crystal & symmetry & system & lab value & theory & result \\
\hline
ClNdO & Cmme, no. 67 & - & - & PBEsol0 & max. atomic spin moment m$_{s}$ 2.838 μ_B \\
Br$_{2}$MnSb$_{2}$V & Pm, no. 6 & - & - & DFT (PBEsol) & max. atomic spin moment m$_{s}$ 3.207 μ_B \\
Ag$_{3}$Cr$_{2}$NiO$_{6}$ & C2/m, no. 12 & - & - & r2SCAN meta-GGA & max. atomic spin moment m$_{s}$ 2.820 μ_B \\
Mn$_{2}$Na$_{2}$O$_{19}$Ti$_{7}$ & C2/m, no. 12 & - & - & r2SCAN meta-GGA & max. atomic spin moment m$_{s}$ 2.820 μ_B \\
H$_{2}$NiO$_{2}$ & P$\bar{3}$m1, no. 164 & ε$_{biax}$ = +0.75% in the (0001) plane & unstrained H2NiO2 (beta, brucite type, P-3m1): ordered moment 2 μB (powder, for Ni, neutron diffraction) & rev-vdW-DF2 & max. atomic spin moment m$_{s}$ 1.588 μ_B; ΔE vs. the undeformed cell 0.426 meV/atom; mean in-plane stress (negative in compression) 1.606 GPa \\
Hf$_{2}$O$_{7}$Sm$_{2}$ pyrochlore & - & - & - & B3LYP+D3(BJ)-ATM & max. atomic spin moment m$_{s}$ 4.908 μ_B \\
Cr$_{5}$GeO$_{14}$Y$_{3}$ & P3, no. 143 & - & - & PBE+U & max. atomic spin moment m$_{s}$ 2.960 μ_B \\
Cr$_{4}$Cs$_{2}$O$_{7}$ & Cm, no. 8 & - & - & r2SCAN meta-GGA & max. atomic spin moment m$_{s}$ 3.040 μ_B \\
fcc Ni & - & antiferromagnetic order between adjacent (111) planes & Ni (Fm-3m): ordered moment 0.62 μB (for Ni, neutron scattering) & WC & max. atomic spin moment m$_{s}$ 0.238 μ_B \\
Fe$_{6}$O$_{8}$Zn & Fm$\bar{3}$m, no. 225 & - & - & PBE+U & max. atomic spin moment m$_{s}$ 3.610 μ_B \\
Co8Au2Zn3 & I-43m & - & - & DFT (PBE) & max. atomic spin moment m$_{s}$ 1.690 μ_B \\
O$_{3}$RuV & R3c, no. 161 & - & - & WC & max. atomic spin moment m$_{s}$ 1.087 μ_B \\